[LDA] Hg6PAs (P-6m2), at 2 GPa: calculated bandgap = 0.00 eV
[PBE] Nb2N (P-3m1): calculated bandgap = 0.00 eV; vs expt.: Nb2N (phase not stated): band gap = 0 eV (a metal, no gap)
[WC] TaNbTiN3 (Amm2), on the lattice of TaNbVN3: calculated bandgap = 0.00 eV
[PBE] ordered Sc0.75In0.25N (R-3m): calculated bandgap = 0.67 eV
[AM05] ordered Cd0.5Zn0.5S (P3m1), +1.2% biaxial strain in the (0001) plane: calculated bandgap = 1.36 eV
[r2SCAN] ordered Hf0.25Ti0.75 (Imm2), -2.4% uniaxial strain along [100]: calculated bandgap = 0.00 eV
[LDA] BaSnP2O8 (C2/m), +2.4% uniaxial strain along [001], other dimensions held: calculated bandgap = 3.78 eV; vs expt.: unstrained BaSnP2O8 (C2/m): optical gap = 3.65 eV (UV absorption edge, UV-Vis absorption)
[PBE] HfOs2 (P63/mmc), +1.5% uniaxial strain along [11-20]: calculated bandgap = 0.00 eV; vs expt.: unstrained HfOs2 (P63/mmc): band gap = 0 eV (a metal, no gap)
[LDA] demicheleite-(Cl) (BiSCl) (Pnma), +1% biaxial strain in the (001) plane, other dimensions held: calculated bandgap = 1.56 eV; vs expt.: unstrained BiSCl (Pnma): band gap = 1.89 eV (experimental value quoted from Springer Materials)
[PBEsol] Sn3N4 (P31c), +2.4% uniaxial strain along [1-100], other dimensions held (remark: doubtful: the gap is so narrow that the bands may be crossed or inverted): calculated bandgap = 0.09 eV; vs expt.: unstrained Sn3N4 (γ, spinel, Fd-3m): band gap = 1.55 eV
[GW (G0W0@LDA)] Ga3PAs2 (P3m1): calculated bandgap = 0.89 eV
[LDA (VWN)] AuBiH4 (Cmmm): calculated bandgap = 0.00 eV
[PBEsol] Al2Ga4N3P3 (P3m1), at 9 GPa: calculated bandgap = 0.00 eV
[PBE] Ti2SrPbO6 (Fm-3m), on the lattice of BaSrTi2O6: calculated bandgap = 1.87 eV; vs expt.: Pb0.5Sr0.5TiO3 (alloy): optical gap = 3.55 eV (film)
[HSE06] PtTiGe (F-43m), on the lattice of HfPtGe: calculated bandgap = 1.40 eV
[HSE06@PBE] Cd2Zn3MgO6 (Cm), +2% biaxial strain in the (100) plane: calculated bandgap = 2.03 eV
[r2SCAN+rVV10] VBiC2 (R3m): calculated bandgap = 0.31 eV
[PBEsol] Ni (Fm-3m), +1.5% biaxial strain in the (111) plane, other dimensions held: calculated bandgap = 0.00 eV; vs expt.: unstrained Ni (Fm-3m): band gap = 0 eV (a metal, no gap)
[HSE06] AlLuSc2O6 (P-6m2): calculated bandgap = 5.30 eV
[PBE] Zn3Ge3P4I4 (Imm2): calculated bandgap = 0.00 eV
[AM05] MoB2 (P63/mmc): calculated bandgap = 0.00 eV; vs expt.: MoB2 (phase not stated): band gap = 0 eV (a metal, no gap)
[rSCAN] Co4MoNb (F-43m), +3% uniaxial strain along [111]: calculated bandgap = 0.00 eV
[GW (G0W0@PBE)] Ga4ScYN6 (Cm): calculated bandgap = 3.55 eV
[LDA] MgLi2Si2O6 (R-3): calculated bandgap = 3.39 eV